crystal; space group; system; method; remark; result; experimental value
Cu3Ni2; C2/m; +1.5% biaxial strain in the (100) plane; DFT (PBE); doubtful; DOS near E_F (about ±0.2 eV) 0.730 states/eV per atom; -
AlGaAsSb; P3m1; -; DFT (PBEsol); without LO-TO splitting; ω_max(Γ) 324 1/cm; -
zinc-blende CdSe; -; -0.75% biaxial strain in the (111) plane; PBE+D3(BJ); -; average volume per atom 28.4 Å³/atom; unstrained CdSe (P63mc): volume 28.05 Å³/atom (diffraction)
Pb4SnSe5; I4/mmm; +2% biaxial strain in the (001) plane; HSE06 hybrid DFT; -; calculated direct band gap 0.608 eV; -
ZrTaSi2; R-3m; -2% biaxial strain in the (0001) plane; WC; doubtful: it includes the strain energy of another functional's geometry; strain energy 6.108 meV/atom; -
MgIn2Se4; -; sheet; r2SCAN meta-GGA; -; electron affinity χ 4.31 eV; -
CuGaW2O8; P2; -; DFT (PBEsol); -; formation energy -1.89 eV atom⁻¹; -
CrLaGe3; P63/mmc; +3% uniaxial strain along [11-20]; PET-OMat-S (machine-learned potential); -; "strain energy 8.070 meV/atom; axial stress under uniaxial loading (tensile positive) 4.198 GPa"; -
cubic K3Sb; -; at 2 GPa; PBE+D3; -; average electron effective mass 0.16 m0; -
BaSrHfTiO6; Pmmm; -3% uniaxial strain along [001], other dimensions held; DFT (PBEsol); -; "average nearest-neighbor distance 2.122 Å; d_min(O–first shell) 1.924 Å; maximum distance from O to its first-shell neighbors 2.039 Å"; -
Ag2FeO2F; C2/m; -; PBE+U; -; net magnetization 0.00 μB per atom; -
Sn2GeSi5; Cmm2; -; r2SCAN meta-GGA; -; average volume per atom 23.7 Å³/atom; -
GaIn6Sb7; R3m; -0.8% biaxial strain in the (0001) plane; DFT (PBE); -; out-of-plane strain ε_⊥ for the (0001) orientation 0.451 %; -
GeTiO4; P-421m; -0.8% biaxial strain in the (001) plane; DFT (PBE); -; average volume per atom 10.1 Å³/atom; -
NbZrCN; P4/mmm; -; DFT (PBEsol); without LO-TO splitting; ω_max(Γ) 600 1/cm; -
4H-Ge; P63/mmc; +2% biaxial strain in the (0001) plane; GFN1-xTB (tight binding); -; "strain energy 8.142 meV/atom; avg. in-plane stress (+ = tension) 2.570 GPa"; -